WTi₂Pt (P4/mmm) by LDA -> N(E) within ~0.2 eV of EF 0.603 states/eV per atom, average electron speed at the Fermi level 4.045 10⁵ m/s, shear modulus (VRH average) 90.60 GPa, Young's modulus (Voigt–Reuss–Hill average) 240.4 GPa, elastic constant C11 341.3 GPa, elastic constant C12 172.2 GPa
CdHg₄S₂Se₃ (R3m) by PBEsol (remark: without LO-TO splitting) -> maximum zone-center phonon frequency (no LO-TO splitting) 256 cm^-1
Y₃NiGa₃Si₂ (P6̄2m) by PBEsol -> ΔHf -0.8 eV atom⁻¹
ScHf₄ (I4/m) by PET-OMAD-S (machine-learned potential) -> ΔHf 0.0 eV atom⁻¹
CdHg₃ZnTe₅ (R3m) by SCAN+rVV10 (remark: doubtful: the cell isn't fully relaxed) -> atomic volume 33 Å³/atom
Ti₂CN₄ (P3̄m1) by vdW-DF -> electron effective mass 1.20 m0
AgNaSn₂Cl₆ (R3) by HSE06 (remark: without LO-TO splitting) -> maximum zone-center phonon frequency (no LO-TO splitting) 265 cm^-1
Mg₃AgZn₂ (P4/mmm) by r2SCAN+D3(BJ)+SOC -> atomic volume 17 Å³/atom
ceria (cerium(IV) oxide), -0.75% uniaxial strain along [001] by HSE06 -> calculated lowest direct bandgap 3.657 eV [measured: unstrained CeO2 (cubic fluorite, Fm-3m): smallest direct gap = 3.27 eV (powder, UV-vis absorption)]
Sr₃In (P4/mmm) by r2SCAN+rVV10 -> ΔHf -0.3 eV atom⁻¹
AgSn₂ (Pnnm) by r2SCAN-L (remark: doubtful: it includes the strain energy of another functional's geometry) -> ΔHf 0.2 eV atom⁻¹
Cu₂TlAlS₄ (I4̄2m) by HSE12s -> calculated lowest direct bandgap 1.210 eV, directional harmonic mean hole mass ⟨1/mh*⟩⁻¹ 0.468 m0
HfZrCN (Pmm2) by r2SCAN+D3(BJ)-ATM+SOC -> N(E) within ~0.2 eV of EF 0.395 states/eV per atom
Hf₂Ti₂O (P3̄m1) by HSE06 -> ΔHf -1.0 eV atom⁻¹
indium monoselenide (C2/m), -4.5% uniaxial strain along [001] by r2SCAN+D3(BJ) (remark: doubtful: it relaxed to a cell whose proportions differ from the given one's by over 8%) -> atomic volume 26 Å³/atom
Sr₂Ca₂Bi₂S (I4/mmm), -4.5% uniaxial strain along [001] by evGW0@r2SCAN -> calculated lowest direct bandgap 1.274 eV
K₃Ag₃Bi₂ (R3̄m) by r²SCAN -> calculated lowest direct bandgap 1.341 eV
gallium orthoarsenate (I4₁/amd) by r2SCAN+D4 -> directional harmonic mean hole mass ⟨1/mh*⟩⁻¹ 2.034 m0
Bi₂S₂BrI (Pmm2) by r2SCAN+D4 -> electron effective mass 0.20 m0
V₄CN₃ (Cmm2) by PBEsol -> N(E) within ~0.2 eV of EF 0.573 states/eV per atom, shear modulus (VRH average) 243.6 GPa, Young's modulus (Voigt–Reuss–Hill average) 591.8 GPa, polycrystalline Poisson's ratio ν (Hill average) 0.215, aggregate compressional wave velocity VP 10.31 km s⁻¹, polycrystalline shear wave velocity 6.217 km s⁻¹
CoAuCu (P3m1), +2% biaxial strain in the (11-20) plane by PBEsol -> calculated energy gap 0.0 eV
white tin (tin), -3.6% uniaxial strain along [100] by optB86b-vdW (remark: without LO-TO splitting) -> maximum zone-center phonon frequency (no LO-TO splitting) 129 cm^-1 [measured: unstrained Sn (β-Sn, I41/amd): highest zone-centre phonon = 132.5 cm⁻¹ (Γ5 mode, neutron scattering)]
CuAu-ordered GaAlN2 (P-4m2), at 12 GPa by PET-OMAD-S (machine-learned potential) -> atomic volume 10 Å³/atom
YCu₃Ga₂ (Cmmm) by PBEsol -> bulk modulus B0 118 GPa